Computed values

DFT-PBEsol predicts that IrCuAl in P3m1, No. 156 (pressure: 9 GPa) (remark: without LO-TO splitting) has a top optical phonon of 401 cm⁻¹. MACE-MPA-0 (machine-learned potential) predicts that Cr₃Mn₃Pt₂ in P6̄m2, No. 187 (remark: without LO-TO splitting) has a top optical phonon of 235 cm⁻¹. DFT-PBE gives cubic GaN (uniaxially strained by +0.8% along [001]) (remark: without LO-TO splitting) a top optical phonon of 513 cm⁻¹. As measured, unstrained GaN (F-43m) has a highest zone-centre phonon of 552 cm⁻¹. GFN1-xTB (tight binding) predicts that ordered Sn₀.₅Ge₀.₅ in P6₃mc, No. 186 (uniaxially strained by -1.2% along [0001]) (remark: without LO-TO splitting) has a top optical phonon of 236 cm⁻¹. SevenNet-0 (machine-learned potential) predicts that ZrTaSi₄ in C2/m, No. 12 (remark: without LO-TO splitting) has a top optical phonon of 386 cm⁻¹. DFT-PBE predicts that TiRh in Pm3̄m, No. 221 (at the lattice parameters of FeRh) (remark: without LO-TO splitting) has a top optical phonon of 234 cm⁻¹. DFT-r2SCAN gives B2 NiMn (+2% biaxial strain parallel to (001)) (remark: without LO-TO splitting) a top optical phonon of 254 cm⁻¹. DFT-r2SCAN gives a sheet of ZrPtS2Se2 (+0.75% biaxial strain in its plane) (remark: without LO-TO splitting) a top optical phonon of 366 cm⁻¹. DFT-PBEsol predicts that orthorhombic tridymite (SiO₂) in C222₁, No. 20 (+0.75% biaxial strain parallel to (001)) (remark: without LO-TO splitting) has a top optical phonon of 1239 cm⁻¹. Experiment gives unstrained SiO2 (P42/mnm) a highest zone-centre phonon of 966.2 cm⁻¹ (Raman). DFT-PBEsol predicts that ScBi₂FeO₆ in R3, No. 146 (remark: not the ground state; without LO-TO splitting) has a top optical phonon of 633 cm⁻¹. DFT-r2SCAN predicts that antifluorite Li₂Te (pressure: 2 GPa) (remark: without LO-TO splitting) has a top optical phonon of 329 cm⁻¹. DFT-PBEsol gives YAl3N4 in P3m1 (on the lattice of ScAl3N4) (remark: without LO-TO splitting) a top optical phonon of 859 cm⁻¹. DFT-PBE predicts that LuAlO₃ in R3̄c, No. 167 (remark: without LO-TO splitting) has a top optical phonon of 736 cm⁻¹. PET-OMat-S (machine-learned potential) gives IrCu in P-6m2 (+2.25% biaxial strain in the (0001) plane) (remark: without LO-TO splitting) a top optical phonon of 229 cm⁻¹. SevenNet-l3i5 (machine-learned potential) gives Zr4PdPt3Si4 in Pm (remark: without LO-TO splitting) a top optical phonon of 334 cm⁻¹. PBEsol+D3 predicts that Sn₃N₄ in I4̄3d, No. 220 (remark: without LO-TO splitting) has a top optical phonon of 666 cm⁻¹. SevenNet-0 (machine-learned potential) gives Pb₂ZrRuO₆ in Fm3̄m, No. 225 (remark: without LO-TO splitting) a top optical phonon of 753 cm⁻¹. DFT-PBEsol gives rutile RuO₂ (uniaxially strained by -1% along [001]) (remark: without LO-TO splitting) a top optical phonon of 712 cm⁻¹. Experimentally, unstrained RuO2 (rutile, P42/mnm) has a highest zone-centre phonon of 716 cm⁻¹ (single crystal, B2g, highest of Raman-active modes only, Raman scattering). PET-OMat-S (machine-learned potential) gives Th2Pd in I4/mcm (on the lattice of Th2Cu) (remark: without LO-TO splitting) a top optical phonon of 166 cm⁻¹. GFN1-xTB (tight binding) predicts that Ga₄NP₃ in P4̄m2, No. 115 (remark: without LO-TO splitting) has a top optical phonon of 385 cm⁻¹. DFT-PBEsol predicts that polar orthorhombic ZrO₂ (+0.5% biaxial strain parallel to (001)) (remark: without LO-TO splitting) has a top optical phonon of 705 cm⁻¹. Experiment gives unstrained ZrO2 (monoclinic, P21/c) a highest zone-centre phonon of 753 cm⁻¹ (powder, Raman spectroscopy). PBE+D3(BJ) predicts that CaMgCl₄ in C2/m, No. 12 (uniaxial ε_[010] = +2%, ε⊥ = 0) (remark: without LO-TO splitting) has a top optical phonon of 312 cm⁻¹. DFT-PBEsol gives PbGe₂SiO₈ in Cmmm, No. 65 (remark: without LO-TO splitting) a top optical phonon of 804 cm⁻¹. DFT-PBE predicts that tetragonal HfO₂ (remark: without LO-TO splitting) has a top optical phonon of 659 cm⁻¹. Experimentally, HfO2 (P21/c) has a highest zone-centre phonon of 773 cm⁻¹ (Raman scattering).